* orthorhombic TiAl (titanium monoaluminide) (space group Cmmm, No. 65): rev-vdW-DF2 density of states within about 0.2 eV of the Fermi level 0.903 states/eV per atom
* tetragonal Be3HgO4 (space group I-42m, No. 121): r²SCAN+rVV10 volume 8.9 Å³/atom
* rhombohedral GaAlO3 (space group R3c, No. 161), ε_biax = +0.5% in the (0001) plane: PBE calculated band gap 4.17 eV; vs experiment: GaAlO3 (alloy, R-3c): band gap 6.45 eV (film, XPS energy-loss onset)
* CaMgHfGe2 (space group Cmmm): MACE-MPA-0 (machine-learned potential) shear modulus (Hill average) 49.60 GPa, Young's modulus (Hill average) 122.9 GPa
* monoclinic FePt2Ni (space group P2/m, No. 10): PBEsol volume 13.3 Å³/atom
* Fe5Mn3Pt2 (space group R-3m): PBE density of states within about 0.2 eV of the Fermi level 1.469 states/eV per atom, spin polarisation near the Fermi level -0.70 %, largest spin moment on one atom 2.767 μB
* orthorhombic Mn3Fe3Ga2 (space group Amm2, No. 38): SevenNet-0 (machine-learned potential) lowest optical phonon at the zone centre (negative if imaginary) 68.77 cm⁻¹
* cubic Au4InSb (space group F-43m, No. 216), at 8 gigapascals: RPBE calculated band gap 0.00 eV
* Ga3Se2S, 2D sheet, both in-plane lattice constants changed by +3%: HSE06@PBE ionization energy 6.31 eV
* Mn2Cu3Ni3 (space group P4mm): PET-OMat-S (machine-learned potential) formation energy -0.04 eV/atom
* tetragonal KCr4F13 (space group I-4, No. 82): r2SCAN largest spin moment on one atom 2.850 μB
* rhombohedral Cd3Zn2Se5 (space group R3m, No. 160), ε_biax = +1.5% in the (11-20) plane: Stillinger-Weber (force field) energy relative to the unstrained cell 3.867 meV/atom, mean in-plane stress, positive in tension 1.623 GPa
* tetragonal Ca2HfRuO6 (space group P4/mmm, No. 123), at the lattice parameters of Sr2HfRuO6: HSEsol (remark: doubtful) largest spin moment on one atom 1.252 μB
* Ga4TeSe3 (space group P2/m), +3% biaxial strain in the (001) plane: r²SCAN+D3(BJ) energy relative to the unstrained cell 15.39 meV/atom, mean in-plane stress, positive in tension 3.067 GPa
* skutterudite NiSb3, at the lattice parameters of RhSb3: r2SCAN density of states within about 0.4 eV of the Fermi level 0.515 states/eV per atom
* 15R-zinc monosulfide: LDA calculated band gap 2.09 eV; vs experiment: ZnS (F-43m): band gap 3.7 eV (295 K, optical transmission)
* monoclinic MnVSb2Br2 (space group Pm, No. 6): PBEsol volume 23.7 Å³/atom
* Sr2HfFeO6 (space group Fm-3m), +1.6% biaxial strain in the (001) plane: r2SCAN volume 12.5 Å³/atom
* monoclinic NiAl5 (space group C2/m, No. 12): MACE-MPA-0 (machine-learned potential) volume 14.8 Å³/atom
* monoclinic Al4PAs3 (space group Cm, No. 8), -2.25% biaxial (001) strain at constant perpendicular cell length: PBEsol mean distance to the nearest neighbour 2.381 Å, shortest distance from As to its first shell of neighbours 2.403 Å, longest distance from As to its first shell of neighbours 2.427 Å
* Ge5Si11 (space group Pm), +0.5% biaxial strain in the (001) plane: PBE+rVV10L calculated smallest direct gap 0.525 eV
* rhombohedral RuNi (space group R-3m, No. 166): revTPSS density of states within about 0.2 eV of the Fermi level 1.321 states/eV per atom, mean Fermi velocity 3.687 10⁵ m/s
* tetragonal YSbO4 (space group I4_1/amd, No. 141): r2SCAN hole mass (harmonic mean over directions) 1.800 m_e
* hexagonal NbP (niobium monophosphide) (space group P-6m2, No. 187): PBEsol formation energy -1.09 eV/atom